## tetragonal La5MgCu4 (space group P4/mmm)
r2SCAN results
atomic volume: 26 A^3/atom

## monoclinic Rb2NaTl3I6 (space group C2/m)
r2SCAN+rVV10 results
atomic volume: 43 A^3/atom

## monoclinic BiSc6Te5 (space group C2/m)
r2SCAN+rVV10 results
atomic volume: 25 A^3/atom

## monoclinic Ga2UBr8 (space group C2/m)
r2SCAN+rVV10 results
atomic volume: 34 A^3/atom

## monoclinic MgPu2O8 (space group C2/m)
r2SCAN results
atomic volume: 13 A^3/atom

## YAgSe2 (space group P-421m)
r2SCAN results
atomic volume: 25 A^3/atom

## C8H18N4O5 (space group C2)
r2SCAN+rVV10 results
atomic volume: 8 A^3/atom
measured: volume = 8.28 Å³/atom (122 K, diffraction)

## tetragonal Y5Ir2Sb (space group I4/mcm)
r2SCAN results
atomic volume: 25 A^3/atom

## trigonal CsMnRuCl6 (space group P312)
r2SCAN+U+rVV10 results
atomic volume: 30 A^3/atom

## tetragonal Cs3CoBr5 (space group I4/mcm)
r2SCAN+U+rVV10 results
atomic volume: 38 A^3/atom
measured: volume = 37.39 Å³/atom (diffraction)

## monoclinic Fr2NpS3 (space group C2/c)
r2SCAN+rVV10 results
atomic volume: 37 A^3/atom

## monoclinic V2P5O16 (space group P2/c)
r2SCAN+U results
atomic volume: 14 A^3/atom

## monoclinic RhPtBi4 (space group P21/c)
r2SCAN+rVV10 results
atomic volume: 25 A^3/atom

## Fe3Sn (space group I4/mmm)
r2SCAN results
atomic volume: 14 A^3/atom
measured: Fe3Sn (P63/mmc): volume = 13.98 Å³/atom (diffraction)

## triclinic C15H24N2O4 (space group P1)
r2SCAN+rVV10 results
atomic volume: 8 A^3/atom
measured: volume = 8.55 Å³/atom (296 K, diffraction)

## tetragonal ScPd5Se (space group P4/mmm)
r2SCAN results
atomic volume: 16 A^3/atom

## orthorhombic Zr3AgN (space group Cmcm)
r2SCAN results
atomic volume: 18 A^3/atom

## tetragonal NaAu2O4 (space group I41/a)
r2SCAN results
atomic volume: 14 A^3/atom

## orthorhombic CH8BN (space group Pnma)
r2SCAN+rVV10 results
atomic volume: 8 A^3/atom
measured: volume = 8.16 Å³/atom (150 K, diffraction)

## hexagonal Ni5Si3 (space group P63/mcm)
r2SCAN results
atomic volume: 11 A^3/atom

## rhombohedral Cs2ScU3O12 (space group R-3m)
r2SCAN results
atomic volume: 19 A^3/atom

## tetragonal La2ScAl2 (space group P4/mbm)
r2SCAN results
atomic volume: 29 A^3/atom

## orthorhombic PdPt14Zn (space group Amm2)
r2SCAN results
atomic volume: 15 A^3/atom

## tetragonal V2FeCo (space group P4/mmm)
r2SCAN results
atomic volume: 12 A^3/atom

## monoclinic Y2RhZn (space group P21/m)
r2SCAN results
atomic volume: 22 A^3/atom

## tetragonal Ba2PtAu3Ga4 (space group P-4m2)
r2SCAN results
atomic volume: 22 A^3/atom

## cubic RbClO4 (space group F-43m)
r2SCAN results
atomic volume: 18 A^3/atom
measured: volume = 18.65 Å³/atom (diffraction)

## tetragonal Ca2YbCu2O4Br2 (space group I4/mmm)
r2SCAN+rVV10 results
atomic volume: 16 A^3/atom

## hexagonal Zr6ZnSn2 (space group P-62m)
r2SCAN results
atomic volume: 22 A^3/atom

## trigonal CsSrNpCl6 (space group P-31c)
r2SCAN+rVV10 results
atomic volume: 37 A^3/atom

## hexagonal GaMo3Se3 (space group P63/m)
r2SCAN results
atomic volume: 21 A^3/atom

## triclinic La2MnCrO6 (space group P-1)
r2SCAN+U results
atomic volume: 12 A^3/atom